{"formula": "lead tetroxide (Pb₃O₄)", "sg": "P4₂/mbc, tetragonal", "case": "+2% (100) biaxial strain", "xc": "SevenNet-0 (machine-learned potential)", "atomic volume [A^3/atom]": 19.8, "lab value": "unstrained Pb3O4 (P42/mbc): volume = 18.20 Å³/atom (293 K, diffraction)"}